According to DFT (PBE), Al5CuW2 in Cmmm (biaxially strained by +1.6% in the (110) plane) has a density of states within about 0.4 eV of the Fermi energy of 0.180 states/eV per atom.
At the DFT (PBE) level, a substitutional Ag impurity at the Sr site (AgSr) in CdSrF4 in R-3m (site fraction 1/4) shows a calculated largest energy gap near the Fermi level of 2.469 eV and a calculated energy gap between occupied and unoccupied states of 0.670 eV.
According to r2SCAN meta-GGA, ordered HfTa0.5Nb0.5N2 in P3m1 has a density of states within about 0.4 eV of the Fermi energy of 0.232 states/eV per atom.
According to DFT (PBE), Hg5CdSe3S3 in Pm has an average distance between S and its 4 nearest neighbours of 2.606 Å and an average distance between Se and its 4 nearest neighbours of 2.691 Å.
At the MACE-MPA-0 (machine-learned potential) level, Sn2ZrSr3O9 in Cmmm shows a volume per atom of 14.2 Å³ per atom.
At the DFT (PBEsol) level, a (10-10)-oriented h-BN-type magnesia surface (12.1 Å thick layer) shows an average nearest-neighbor distance of 1.996 Å, a z_max − z_min of the slab's atomic positions of 10.04 Å and a separation of the closest pair of atoms of 1.966 Å.
According to PET-OMat-S+D3(BJ) (machine-learned potential), In3Al3AsP2Bi3 in Cm has a volume per atom of 29.2 Å³ per atom.
At the PBE+D3(BJ) level, a sheet of BiSbS3 in Cm (1 layer) shows a cleavage energy of 0.35 J/m2.
According to SevenNet-l3i5 (machine-learned potential), TiGeO4 in Cmmm has a volume per atom of 10.2 Å³ per atom.
According to DFT (PBE), WHfO4 in Cmmm (-1% biaxial strain in the (001) plane, {001} in the parent tetragonal cell) has a lattice parameter along the a axis of 6.759 Å, a b-axis lattice constant of 6.931 Å and a lattice parameter c of 3.104 Å.
At the DFT (PBEsol) level, a (010)-oriented Al2GaAs3 surface in Imm2 (6.0 Å thick layer) shows a calculated Eg of 0.22 eV.
According to r2SCAN meta-GGA, the (101) surface of Zr2Fe in I4/mcm (10.4 Å film) has a surface energy of 1.93 J/m2.
At the r2SCAN meta-GGA level, a neutral Se-on-S antisite defect (SeS) (site 1 of 3) in a sheet of HfSSe (27 atoms per supercell) shows a conduction band minimum below the vacuum level of 4.98 eV.
According to HSE06 hybrid DFT, a film with its surfaces parallel to the (110) planes of Ru2TiTa (ca. 9 Å thick) has a calculated Eg of 0.00 eV.
According to DFT (PBE), molybdenum monophosphide in P-6m2 has a density of states within about 0.2 eV of the Fermi energy of 0.414 states/eV per atom and an average band velocity magnitude at EF of 5.907 10⁵ m/s.
According to DFT (PBEsol), a neutral missing Os atom (VOs) in CsCl-type OsTi (in the osmium-rich limit, using a cell of 32 atoms) has an E_form of 2.71 eV.
At the DFT-LDA level, a (110)-oriented NiFe2Ru surface in P4/mmm (8.4 Å thick layer) shows a density of states within about 0.2 eV of the Fermi energy of 1.743 states/eV per atom, a spin polarisation in the vicinity of the Fermi level of -7.08 % and a highest spin moment of any atom of 2.774 Bohr magnetons.
At the DFT (PBE) level, a (100)-oriented ordered AgI0.5Br0.5 surface in P4/nmm (6.4 Å thick layer) shows a surface energy of 0.11 J/m2.
At the WC level, WNb3 in Fm-3m shows a calculated Eg of 0.00 eV.
According to WC, a (001)-oriented B11 CuTi surface (17.5 Å thick layer) (remark: doubtful: it includes the strain energy of another functional's geometry) has a surface energy of 2.71 J/m2.
At the revPBE level, the (10-10) surface of Pd2Si in P-62m (5.6 Å film) shows a calculated Eg of 0.00 eV. Experimentally, bulk Pd2Si (P-62m) has a band gap of 0 eV (a metal, no gap).
According to DFT (PBEsol), the (001) surface of Cu3Al2 in C2/m (8.5 Å film) has a work function of 4.42 eV.
At the r2SCAN meta-GGA level, a neutral missing Cd atom (VCd) (site 6 of 6) in Cd3SSe2 in Cm (36-atom host supercell, chemical potentials taken from the elemental phases) shows an E_form of 4.12 eV.
According to MACE-MPA-0 (machine-learned potential), a neutral missing Ge atom (VGe) in GeSi5 in P-1 (in the silicon-rich limit, using a cell of 24 atoms) (remark: doubtful: the cell, or its vacuum, may be too small for this result) has an E_form of 2.82 eV.
At the DFT (PBEsol) level, a (110)-oriented zinc(II) selenide surface (12.2 Å thick layer) shows a surface energy of 0.41 J/m2. Measurements on it find a surface energy of 0.6 J/m² ((110) face, fracture energy, fracture experiments).
According to DFT (PBEsol), a (11-20)-oriented GaBNSb surface in R3m (5.2 Å thick layer) has a surface energy of 0.62 J/m2.
At the DFT (PBE) level, a (010)-oriented PdAg2O2 surface in Immm (9.1 Å thick layer) shows a surface energy of 0.69 J/m2.
At the DFT (PBEsol) level, Lu3ScOs8 in P3m1 shows a density of states within about 0.4 eV of the Fermi energy of 0.903 states/eV per atom and an enthalpy of mixing ΔH_mix from the P63/mmc end members LuOs2 and ScOs2 of 1.573 meV per atom.
At the r2SCAN meta-GGA level, neutral O in an interstitial position (O(i)) in Ga6P5As in P3m1 (36 atoms per supercell) shows a max. displacement of host atoms of 0.556 Å.
According to DFT (PBE), a film with its surfaces parallel to the (10-10) planes of platinum ditelluride (thickness ~14 Å, S replacing the outermost Te atoms) has a work function of 5.56 eV.
According to revPBE, β-iron monoboride has a density of states within about 0.2 eV of the Fermi energy of 0.767 states/eV per atom, a spin polarisation in the vicinity of the Fermi level of -73.16 % and a highest spin moment of any atom of 1.230 Bohr magnetons. In experiments on FeB (Pnma), the ordered moment is 1.1 μB (for Fe, 4 K, magnetisation).
According to LDA (VWN), Co3Ti3SiGe2 in P-6 (remark: doubtful: it includes the strain energy of another functional's geometry) has an enthalpy of mixing ΔH_mix from the P-62m end members TiCoGe and TiCoSi of 4.480 meV per atom.